ScGaAl$_{2}$O$_{6}$ (space group R3, No. 146), biaxially strained by +3% in the (0001) plane | DFT-PBE (remark: without LO-TO splitting) | highest Γ-point phonon frequency 637 cm-1
zinc blende InP (space group F$\bar{4}$3m, No. 216), -0.5% strain applied along the [110] axis | DFT-PBE (remark: without LO-TO splitting) | highest Γ-point phonon frequency 292 cm-1 [measured: unstrained InP (zincblende, F-43m): highest zone-centre phonon 308.2 cm⁻¹ (4.2 K, quoted from earlier work)]
2H-InAs, biaxially strained by -4.5% in the (0001) plane | PET-OMAD-S (machine-learned potential) (remark: without LO-TO splitting) | highest Γ-point phonon frequency 226 cm-1 [measured: InAs (P63mc): highest zone-centre phonon 217.2 cm⁻¹ (nanostructure, 78 K, Raman scattering)]
LaGa$_{2}$ (space group P6/mmm, No. 191), using the LaCu$_{2}$ cell parameters | MACE-MPA-0 (machine-learned potential) (remark: without LO-TO splitting) | highest Γ-point phonon frequency 248 cm-1
ScGaAl2N4 (space group P3m1) | DFT-PBE (remark: without LO-TO splitting) | highest Γ-point phonon frequency 756 cm-1
Se$_{5}$S (space group C2, No. 5) | MACE-MPA-0+D3(BJ) (machine-learned potential) (remark: doubtful: it relaxed to a cell whose proportions differ from the given one's by over 8%; without LO-TO splitting) | highest Γ-point phonon frequency 285 cm-1
TiNbCo$_{6}$ (space group P4/mmm, No. 123) | PET-OMat-S (machine-learned potential) (remark: without LO-TO splitting) | highest Γ-point phonon frequency 270 cm-1
Mg$_{2}$Cd$_{3}$Hg$_{3}$S$_{8}$ (space group P222, No. 16) | PET-OMAD-S+D3(BJ) (machine-learned potential) (remark: without LO-TO splitting) | highest Γ-point phonon frequency 375 cm-1
SrCdAsI (space group Pmm2, No. 25) | SevenNet-l3i5+D3(BJ) (machine-learned potential) (remark: doubtful: it relaxed to a cell whose proportions differ from the given one's by over 8%; without LO-TO splitting) | highest Γ-point phonon frequency 212 cm-1
HfN (space group Fm$\bar{3}$m, No. 225), using the TiN cell parameters | DFT-PBEsol (remark: without LO-TO splitting) | highest Γ-point phonon frequency 715 cm-1
KCuH$_{3}$ (space group I4/mcm, No. 140), biaxially strained by +1.5% in the (001) plane | PET-OMAD-S (machine-learned potential) (remark: without LO-TO splitting) | highest Γ-point phonon frequency 1593 cm-1
BN, two-dimensional (2D) nanosheet, biaxial strain ε$_{∥}$ = +2% | DFT-PBEsol (remark: without LO-TO splitting) | highest Γ-point phonon frequency 1252 cm-1